Calculations on a (100) film of MoSi2 (about 8 Å thick, with W for the outermost Mo) with GGA-PBEsol yield a work function Φ of 5.04 eV. With PBE+D3(BJ), we obtain for a sheet of NbSnS4 (space group P2/m) (1 layer) a work function Φ of 5.67 eV. With LDA+SOC, we obtain for the Ru2Pt (010) surface (space group Immm, orthorhombic) (d_slab = 3.8 Å) a work function Φ of 5.50 eV. With r2SCAN meta-GGA, we obtain for the (110) surface of Ti4AgCu (space group P4/mmm) (8.2 Å film) a work function Φ of 4.00 eV. Calculations on the (11-20) surface of In2PSb (space group R-3m) (6.0 Å film) with GGA-PBE yield a work function Φ of 4.10 eV. With r2SCAN meta-GGA, we obtain for the (010) surface of Ti2HfCN2 (space group Imm2) (6.5 Å film) a work function Φ of 2.91 eV. With PBE+D3(BJ)-ATM, we obtain for the PtTe2 (10-10) surface (space group P-3m1, trigonal) (d_slab = 10.5 Å) a work function Φ of 4.80 eV. When PtTe2 (1T, P-3m1) is measured, the work function is 4.65 eV (single crystal, (001) face, ultraviolet photoelectron spectroscopy). With DFT-LDA, we obtain for the PdSi (101) surface (space group P4/nmm, tetragonal) (d_slab = 11.3 Å) a work function Φ of 4.93 eV. With GGA-PBE, we obtain for the (110) surface of TiNbCN (space group P4/mmm) (6.6 Å film) a work function Φ of 3.35 eV. Calculations on an atomically thin sheet of ordered W0.5Mo0.5Te2 (space group Pmn21, orthorhombic) (2-layer slab) with PBE+D3(BJ) yield a work function Φ of 4.39 eV. Calculations on the TaPtSi2 (100) surface (space group Pmn21, orthorhombic) (d_slab = 5.2 Å) with GGA-PBEsol yield a work function Φ of 4.79 eV. Calculations on the FeB-type TiSi (001) surface (space group Pnma, orthorhombic) (d_slab = 5.0 Å) with GGA-PBEsol yield a work function Φ of 4.36 eV. With GGA-PBE, we obtain for the Ru2Si (001) surface (space group Pnma, orthorhombic) (d_slab = 11.1 Å) a work function Φ of 4.47 eV. Calculations on a film, in (111) orientation, of Au (approximately 7 Å thick, with Ag on the outermost Au sites) with r2SCAN meta-GGA yield a work function Φ of 4.62 eV. Calculations on an atomically thin sheet of NbSTe (space group R3m, rhombohedral) (2-layer slab) with vdW-DF-C09 (remark: doubtful) yield a work function Φ of 5.10 eV. Calculations on a (010) film of TaNb3Ru4 (about 12 Å thick (on the ordered crystal's own axes)) with WC yield a work function Φ of 4.46 eV. Calculations on the CoFe (11-20) surface (space group P-6m2, hexagonal) (d_slab = 7.5 Å) with r2SCAN meta-GGA yield a work function Φ of 4.10 eV. Calculations on the Ga3AsBi2 (010) surface (space group Imm2, orthorhombic) (d_slab = 13.0 Å) with GGA-PBEsol yield a work function Φ of 4.21 eV. Calculations on an arsenic atom occupying a selenium lattice site (AsSe) (6-fold site) in a sheet of Sb2SeTe2 (1/4 substitution) with DFT-LDA (remark: doubtful) yield a work function Φ of 5.23 eV. Calculations on a (11-20) film of AgAl (about 9 Å thick, with Sn for the outermost Al) with GGA-PBE yield a work function Φ of 4.01 eV. With GGA-PBEsol, we obtain for the Ag2CuSn (010) surface (space group P21/m, monoclinic) (d_slab = 4.5 Å) a work function Φ of 4.49 eV. With GGA-PBE, we obtain for the MoGaSi (0001) surface (space group P3212, trigonal) (d_slab = 11.0 Å) a work function Φ of 4.11 eV. Calculations on a film, in (110) orientation, of Mg2Pb (approximately 10 Å thick, with Sn on the outermost Pb sites) with DFT-LDA yield a work function Φ of 3.83 eV. With GGA-PBEsol, we obtain for a (110) film of MnNi2 (about 8 Å thick, with Fe for the outermost Ni) a work function Φ of 4.54 eV. Calculations on a film, in (10-10) orientation, of TaN (approximately 7 Å thick, with Nb on the outermost Ta sites) with revPBE yield a work function Φ of 3.87 eV. Calculations on an atomically thin sheet of InScTe3 (space group Cm, monoclinic) (2-layer slab) with PBE+D3(BJ) (remark: doubtful) yield a work function Φ of 4.72 eV. Calculations on the body-centered cubic Mo (110) surface (d_slab = 11.0 Å) with GGA-PBE yield a work function Φ of 4.20 eV. When it is measured, the work function is 4.95 eV ((110) face). Calculations on the NiAl3 (11-20) surface (space group R-3m, rhombohedral) (d_slab = 8.6 Å) with GGA-PBE yield a work function Φ of 4.17 eV. With RPBE+D3, we obtain for a sheet of LaGaTe3 (space group P3m1) (1 layer) (remark: doubtful) a work function Φ of 4.59 eV. Calculations on an atomically thin sheet of NiTe (space group R-3m, rhombohedral) (3-layer slab) with DFT-LDA yield a work function Φ of 4.73 eV. With GGA-PBEsol, we obtain for the ScZrGa2 (110) surface (space group Pmmm, orthorhombic) (d_slab = 9.6 Å) a work function Φ of 4.02 eV. Calculations on the GdLi (110) surface (space group Pm-3m, cubic) (d_slab = 5.2 Å) with PW91 yield a work function Φ of 3.07 eV.